Calculations on the Bi_Si defect (next to 1 Mo, 2 Nb, 9 Si and 2 Ti) in MoNb₂TiSi₈ [C222, no. 21] (x_Bi = 6.25%) with DFT (PBEsol) yield a density of states within about 0.4 eV of the Fermi energy of 0.404 states/eV per atom.
Calculations on the (111) surface of L12 FePd₃ (slab thickness = 4.4 Å) with MACE-MPA-0 (machine-learned potential) yield a γ_surf of 1.38 J m-2.
With PW91, we obtain for the (001) surface of rock-salt NbC [Fm-3m] (6.7 Å film) a work function φ of 3.56 eV. As measured, NbC (Fm-3m) has a work function of 3.8 eV.
With HSE06@PBE, we obtain for the (110) surface of CaSeO₃ (calcium selenite) [Pnma, no. 62] (slab thickness = 7.8 Å) a valence band maximum below the vacuum level of 7.07 eV.
With DFT (r2SCAN), we obtain for the (010) surface of ordered Zr₀.₅Ti₀.₅Si [Pmn2₁, no. 31] (slab thickness = 6.8 Å) a work function φ of 2.62 eV.
With DFT (PBEsol), we obtain for the W_V defect (5-fold site) in VAlC₂ [P3m1, no. 156] (1 in every 8, with +2% equibiaxial strain parallel to (0001) in the ordered crystal's frame) an a-axis length of 3.465 angstrom, a c-axis lattice parameter of 8.336 angstrom, an average distance from the dopant site to its 5 nearest neighbors of 2.040 angstrom and a relative variation of the volume per atom of 0.758 %.
With DFT (PBEsol), we obtain for the (0001) surface of hexagonal zinc metatitanate (slab thickness = 9.2 Å) a γ_surf of 0.64 J m-2.
With DFT (PBEsol), we obtain for CoFeB [Fmmm, no. 69] a magnetic moment of 0.91 μB/atom.
Calculations on the Ga_In defect (site 2 of 4) in ordered InSe₀.₇₅S₀.₂₅ [P3m1, no. 156] (sublattice concentration 1/16) with HSE06@PBE yield a computed width of the largest electronic gap close to EF of 1.006 eV and a computed energy gap between occupied and unoccupied states of 1.006 eV.
With DFT (PBE), we obtain for ScLaSb₂O₆ [R3m, no. 160] a ΔHf of -2.36 eV per atom.
With DFT (r2SCAN), we obtain for the (110) surface of half-Heusler NiScSb (slab thickness = 14.9 Å) a computed band-gap energy of 0.15 eV. Experimentally, bulk NiScSb (F-43m) has a band gap of 0.38 eV (Arrhenius fit of resistivity).
Calculations on RbNa3Li4O4 [Pm] with DFT (PBEsol) yield an atomic volume of 12.3 Å³ per atom.
Calculations on ordered Sc₀.₅In₀.₅N [P4/mmm, no. 123] with MACE-MPA-0 (machine-learned potential) yield an atomic volume of 12.3 Å³ per atom.
With DFT (PBEsol), we obtain for the neutral V_In defect in AlInCu₂Se₄ [P3̄m1, no. 164] (32-atom supercell, referenced to the pure elements) (remark: doubtful: it includes the strain energy of another functional's geometry) a formation energy of 2.61 eV.
Calculations on the neutral S_Se defect in ordered In₂S₂.₅Se₀.₅ [C2, no. 5] (40-atom supercell, referenced to the pure elements) with DFT (r2SCAN) yield a formation energy of -0.23 eV.
With SevenNet-0 (machine-learned potential), we obtain for the (112̄0) surface of Al₂CS [R3m, no. 160] (slab thickness = 13.8 Å) a γ_surf of 0.86 J m-2.
Calculations on Sn₃ZrS₈ [P3̄m1, no. 164] with r2SCAN+D3(BJ) yield a ΔHf of -0.85 eV per atom.
Calculations on the In_Ge defect in GeS₂ (germanium(IV) sulfide) [Ibam, no. 72] (biaxial ε∥ = -2.4% on (001), doping level 1/12) with rVV10 yield an a-axis length of 5.658 angstrom, a length of lattice vector b of 8.782 angstrom, a c-axis lattice parameter of 6.050 angstrom, an average distance from the dopant site to its 4 nearest neighbors of 2.516 angstrom and a relative variation of the volume per atom of 1.491 %.
Calculations on a nanosheet of Ge₂CrMoTe₆ with MS2 yield a valence band maximum below the vacuum level of 5.24 eV.
With r2SCAN+rVV10, we obtain for the (001) surface of MnLaSi₂ [Cmcm, no. 63] (slab thickness = 4.0 Å) a density of states within about 0.2 eV of the Fermi energy of 0.436 states/eV per atom, a spin polarisation near the Fermi level of -16.18 % and a maximum site-projected spin moment of 3.549 μ_B.
With DFT (PBE), we obtain for the (11-20) surface of Ge2SiC [R3m] (7.1 Å film) a density of states within about 0.2 eV of the Fermi energy of 0.229 states/eV per atom.
Calculations on GeSi₃C₃Sn [P3m1, no. 156] with DFT (r2SCAN) yield a density of states within about 0.4 eV of the Fermi energy of 0.103 states/eV per atom.
With revPBE, we obtain for the (110) surface of B2 PdLi (slab thickness = 8.3 Å) a density of states within about 0.2 eV of the Fermi energy of 0.344 states/eV per atom.
Calculations on the (100) surface of ordered PtGe₀.₅Si₀.₅ [Pmn2₁, no. 31] (slab thickness = 7.3 Å) with PET-OMAD-S (machine-learned potential) yield a γ_surf of 1.53 J m-2.